{"formula": "Au2Cu2In3Sn", "sg": "Pmm2", "xc": "DFT (PBE)", "cell volume per atom [A^3/atom]": 20.3}
{"formula": "lead hafnate", "sg": "I4/m", "xc": "DFT (PBE)", "cell volume per atom [A^3/atom]": 17.5, "lab value": "PbHfO3 (Pbam): volume 14.12 Å³/atom (diffraction)"}
{"formula": "WSe3", "sg": "P4/nmm", "xc": "DFT-LDA", "cell volume per atom [A^3/atom]": 31.5}
{"formula": "PbCd2MgO4", "sg": "Amm2", "xc": "MACE-MPA-0 (machine-learned potential)", "cell volume per atom [A^3/atom]": 17.7}
{"formula": "Al2AgCo", "sg": "P4mm", "xc": "MACE-MPA-0 (machine-learned potential)", "cell volume per atom [A^3/atom]": 14.4}
{"formula": "Hf2CN", "sg": "P4/mmm", "xc": "AM05", "cell volume per atom [A^3/atom]": 11.8}
{"formula": "half-Heusler yttrium platinum bismuthide", "case": "-2% uniaxial strain along [111]", "xc": "DFT (PBE)", "cell volume per atom [A^3/atom]": 25.4}
{"formula": "Co3Pd", "sg": "Pmmm", "xc": "DFT (PBEsol)", "cell volume per atom [A^3/atom]": 11.6}
{"formula": "cubic perovskite cesium calcium chloride", "sg": "Pm-3m", "xc": "DFT-LDA", "cell volume per atom [A^3/atom]": 28.8}
{"formula": "ordered Ta0.5Nb0.5N", "sg": "Ama2", "xc": "SevenNet-l3i5 (machine-learned potential)", "cell volume per atom [A^3/atom]": 11.0}
{"formula": "Cr2Ca2O5", "sg": "Pbam", "xc": "r2SCAN meta-GGA", "remark": "not the ground state", "cell volume per atom [A^3/atom]": 11.6}
{"formula": "HfBaN2", "sg": "R3m", "case": "+1.2% biaxial strain in the (0001) plane", "xc": "DFT (PBEsol)", "cell volume per atom [A^3/atom]": 19.7}
{"formula": "BiSb3Se6", "sg": "R3m", "xc": "SevenNet-l3i5+D3(BJ) (machine-learned potential)", "cell volume per atom [A^3/atom]": 26.4}
{"formula": "LuVHg", "sg": "Fmm2", "case": "-3% biaxial strain in the (010) plane", "xc": "MACE-MPA-0 (machine-learned potential)", "cell volume per atom [A^3/atom]": 20.0}
{"formula": "ordered Ga0.375Al0.625As", "sg": "P3m1", "case": "P3m1 order with 12% unlike pairs", "xc": "DFT (PBE)", "cell volume per atom [A^3/atom]": 23.6}
{"formula": "NbWMo2Se8", "sg": "Pmm2", "case": "+0.8% biaxial strain in the (010) plane", "xc": "GFN1-xTB (tight binding)", "cell volume per atom [A^3/atom]": 19.2}
{"formula": "C5Si9", "sg": "R3m", "xc": "GFN1-xTB (tight binding)", "remark": "doubtful: it relaxed to a cell whose proportions differ from the given one's by over 8%", "cell volume per atom [A^3/atom]": 13.9}
{"formula": "Li2PdO2", "sg": "Immm", "case": "+3% biaxial strain in the (100) plane", "xc": "PET-OMat-S (machine-learned potential)", "cell volume per atom [A^3/atom]": 11.1, "lab value": "unstrained Li2PdO2 (Immm): volume 10.41 Å³/atom (diffraction)"}
{"formula": "Ti3Se2Te4", "sg": "P3m1", "xc": "PBE+D3(BJ)", "cell volume per atom [A^3/atom]": 23.7}
{"formula": "B2AlP3", "sg": "P3m1", "xc": "DFT-LDA", "cell volume per atom [A^3/atom]": 13.9}
{"formula": "MoHfN2", "sg": "P-6m2", "xc": "DFT (PBE)", "cell volume per atom [A^3/atom]": 12.7}
{"formula": "Fe2Zr9P4", "sg": "P4/mbm", "xc": "DFT (PBE)", "cell volume per atom [A^3/atom]": 17.8}
{"formula": "Mo3TaS6Se2", "sg": "Pm", "xc": "GFN1-xTB (tight binding)", "cell volume per atom [A^3/atom]": 17.9}
{"formula": "ordered Nb0.25Ta0.75O2", "sg": "Cm", "xc": "MACE-MPA-0 (machine-learned potential)", "cell volume per atom [A^3/atom]": 13.5}
{"formula": "ordered W0.25Mo0.75N", "sg": "C2/m", "xc": "PET-OMat-S (machine-learned potential)", "cell volume per atom [A^3/atom]": 10.1}
{"formula": "Fe2P-type barium chloride", "case": "-1% uniaxial strain along [0001]", "xc": "DFT (PBEsol)", "cell volume per atom [A^3/atom]": 28.4, "lab value": "unstrained BaCl2 (Fm-3m): volume 32.95 Å³/atom (diffraction)"}
{"formula": "NiTi3Si4", "sg": "Pm", "xc": "DFT (PBEsol)", "cell volume per atom [A^3/atom]": 13.8}
{"formula": "ferroelectric orthorhombic hafnium oxide", "case": "+2% biaxial strain in the (001) plane", "xc": "PET-MAD-S 1.6 (machine-learned potential)", "cell volume per atom [A^3/atom]": 11.5, "lab value": "unstrained HfO2 (P21/c): volume 11.53 Å³/atom (diffraction)"}
{"formula": "ordered Mg0.25Cd0.25Zn0.5S", "sg": "Pm", "case": "+3% biaxial strain in the (001) plane", "xc": "PET-MAD-S 1.6 (machine-learned potential)", "cell volume per atom [A^3/atom]": 22.4}
{"formula": "ordered Sc0.8Al0.2N", "sg": "R-3m", "xc": "DFT-LDA", "cell volume per atom [A^3/atom]": 10.3}
{"formula": "ordered W0.25Mo0.75S2", "sg": "P-6m2", "xc": "PBE+D3(BJ)", "cell volume per atom [A^3/atom]": 17.3}
{"formula": "Al6GaP7", "sg": "Cm", "case": "-2% biaxial strain in the (010) plane", "xc": "MACE-MPA-0+D3(BJ) (machine-learned potential)", "cell volume per atom [A^3/atom]": 19.7}